Simulation summary

We ran HSE06@PBE on orthorhombic metatelluric acid (H₂TeO₄) (No. 19) (at the lattice parameters of H₂SeO₄) and found that its calculated bandgap energy is 3.4 eV.

We ran GGA-PBEsol on Heusler MnPd₂Sb (No. 225) ([001] axis strained uniaxially by +0.8%) and found that its net spin moment is 1.1 Bohr magnetons per atom. As measured, unstrained MnPd2Sb (Fm-3m) has a saturation moment per atom of 1.1 μB (powder).

We ran GGA-PBE on rhombohedral ordered AlP₀.₅As₀.₅ (No. 160) ((0001) in-plane biaxial strain of -2.4%) and found that its cell length a is 3.876 Å, its length of lattice vector c is 19.71 Å, its mass per unit volume is 3.106 g/cm³, its average distance from each atom to its closest neighbor is 2.388 Å, its shortest As nearest-neighbour distance is 2.419 Å and its longest As–neighbour distance in the first coordination sphere is 2.471 Å.

We ran PET-OMat-S (machine-learned potential) on tetragonal MnCoNi₆ (No. 123) ([110] axis strained uniaxially by -3%) and found that its ΔE vs. the undeformed cell is 8.695 meV per atom and its uniaxial tensile stress (negative in compression) is -8.919 GPa.

We ran AM05 on Mg2TiO4 (P4122) (-4.5% biaxial strain in the (001) plane, other dimensions held) and found that its effective mass of electrons is 2.46 m0.

We ran r²SCAN+rVV10 on orthorhombic CoPbH₃ (No. 63) ((010) in-plane biaxial strain of +1.2%) and found that its calculated bandgap energy is 0.0 eV.

When CdAl (R-3m) is calculated with GGA-PBEsol, the ΔEf is 0.1 eV atom⁻¹.

We ran HSE06+D3(BJ) on a two-dimensional structure of LiCuBr₂ (uniaxial ΔL/L0 = -0.5% along the in-plane direction orthogonal to a shortest lattice vector) (remark: doubtful: the reference from which the result counts may be unsound) and found that its electron affinity (EA) is 2.7 eV.

When tetragonal silicon dioxide (SiO₂) (No. 119) is calculated with WC, the effective mass of electrons is 0.91 m0. In the lab, SiO2 (amorphous) shows an electron mass of 0.5 m_e (film, tunnelling effective mass, thermally grown thin oxide, Fowler-Nordheim tunnelling).

When MnP-type nickel monosilicide (No. 62) is calculated with GGA-PBEsol, the cell length a is 5.113 Å, the b lattice parameter is 3.355 Å, the length of lattice vector c is 5.503 Å, the mass per unit volume is 6.106 g/cm³ and the average distance from each atom to its closest neighbor is 2.263 Å. Experimentally, it has a = 5.15, b = 3.35, c = 5.6 Å (powder, X-ray diffraction, on the paper's own axes) and a density of 5.97 g/cm³ (orthorhombic, calculated from X-ray lattice constants).

We ran GGA-PBE on rhombohedral La₂MnCoO₆ and found that its ΔEf is -2.5 eV atom⁻¹.

When tetragonal Li₂ZnSnS₄ (No. 121) ([100] axis strained uniaxially by -1.5%) is calculated with GGA-PBE, the cell volume per atom is 22 A^3/atom.